zinc-blende AlSb, biaxial ε_∥ = +3%, (110) plane by HSE06@PBE => computed bandgap 1.3 eV [experiment: unstrained AlSb (F-43m): band gap 1.68 eV (27 K)]
wurtzite GaAs by GW (G0W0 from PBE) => computed bandgap 1.3 eV [experiment: GaAs (F-43m): band gap 1.42 eV (300 K)]
GaInZn3O6 (space group R3m), uniaxial [0001] strain of -3% by GGA-PBE => computed bandgap 1.0 eV [experiment: GaInZn3O6 (amorphous): optical gap 2.95 eV (298 K, nominal target composition, film Zn content differs, Tauc plot)]
InCuSe2 (space group Fdd2) by LAK => computed bandgap 0.2 eV [experiment: InCuSe2 (chalcopyrite, I-42d): band gap 1.0 eV (298 K)]
Hg5MgSe3Te3 (space group P3m1), in the unit cell of MgCd5Se3Te3 by HSEsol => computed bandgap 0.0 eV
Na2In2S3 (space group C2/m), +1.6% biaxial strain in the (010) plane by PBE0@PBE => computed bandgap 2.8 eV
SrSe (space group Fm-3m) by HSE06@PBE => computed bandgap 3.0 eV [experiment: band gap 3.81 eV (NaCl type, single crystal, 2 K, indirect, X conduction band to Gamma valence band)]
WNbSe3Te (space group P3m1), biaxial ε_∥ = +0.75%, (0001) plane by optB88-vdW => computed bandgap 0.0 eV
Cu2O (space group Pn-3m), +0.75% uniaxial strain along [001] by PBE+D3(BJ) => computed bandgap 0.5 eV [experiment: unstrained Cu2O (cuprite, Pn-3m): band gap 2.17 eV (single crystal, 1.2 K, optical absorption)]
alpha-quartz SiO2, biaxial ε_∥ = -1.5%, (0001) plane by GGA-PBE => computed bandgap 5.7 eV [experiment: unstrained SiO2 (quartz, P3121): band gap 9.0 eV (approximate)]
CoLiF4 (space group P21/c), uniaxial [100] strain of -1% by PBE0 (remark: not the ground state) => computed bandgap 4.7 eV
w-BN, uniaxial [0001] strain of +0.5% by GW (G0W0 from PBE) => computed bandgap 6.7 eV [experiment: unstrained BN (phase not stated): band gap 5.9 eV (298 K)]
ordered Ta0.5Nb0.5B (space group Amm2), strained +1.5% in shear between [001] and [100] by GGA-PBEsol => computed bandgap 0.0 eV
B5N2As3 (space group Imm2) by GGA-PBE (remark: doubtful: the gap is so narrow that the bands may be crossed or inverted) => computed bandgap 0.0 eV
CsCl-type RbBr (space group Pm-3m), uniaxial [110] strain of +1.5% by r2SCANh => computed bandgap 5.6 eV [experiment: unstrained RbBr (NaCl structure, Fm-3m): band gap 7.2 eV]
CdGeO2Br2 (space group Pmm2), external pressure of 6 GPa by PBE+D3 => computed bandgap 0.3 eV
In2GaAlS6 (space group P-6m2), at 4 GPa by PBE0@PBE => computed bandgap 2.3 eV
ordered Ga0.5Al0.5N (space group P3m1), biaxial ε_∥ = -1%, (0001) plane by GW (G0W0 from PBE) => computed bandgap 4.4 eV
LiZnNbO4 (space group P4122) by PBE0@PBE => computed bandgap 5.7 eV
W3MoSe4Te4 (space group Pmm2), +2% uniaxial strain along [001], other dimensions held by r²SCAN => computed bandgap 0.8 eV
VWTiN3 (space group Imm2) by AM05 => computed bandgap 0.0 eV
ordered Hf0.25Ti0.75O2 (space group Cm) by PBE0 => computed bandgap 4.3 eV
VNb4C2N3 (space group P-6m2), uniaxial [11-20] strain of -2.25% by GGA-PBEsol => computed bandgap 0.0 eV
InAl5Sb6 (space group C222), +2.4% uniaxial strain along [100] by HSE06@PBE => computed bandgap 1.6 eV
PdNiSi2 (space group P21/m), +1.5% biaxial strain in the (001) plane by WC => computed bandgap 0.0 eV
AuBi4 (space group Ccce), on the lattice of AuSn4 by GGA-PBEsol => computed bandgap 0.0 eV
ordered Mg0.2Cd0.4Zn0.4S (space group R3m), external pressure of 2 GPa by rVV10+U => computed bandgap 1.5 eV
AlBN2 (space group R3m) by PW91 => computed bandgap 3.2 eV
NiGe (space group P6/mmm) by AM05 => computed bandgap 0.0 eV
ReWNbS6, sheet by HSE06@PBE => computed bandgap 1.8 eV
AlRuBi2O6 (space group Fm-3m), external pressure of 6 GPa by LDA => computed bandgap 0.0 eV
ordered W0.5Mo0.5Se1.5Te0.5, sheet, uniaxial strain ε_xx = +0.75%, x ∥ shortest lattice vector by GLLB-SC => computed bandgap 1.9 eV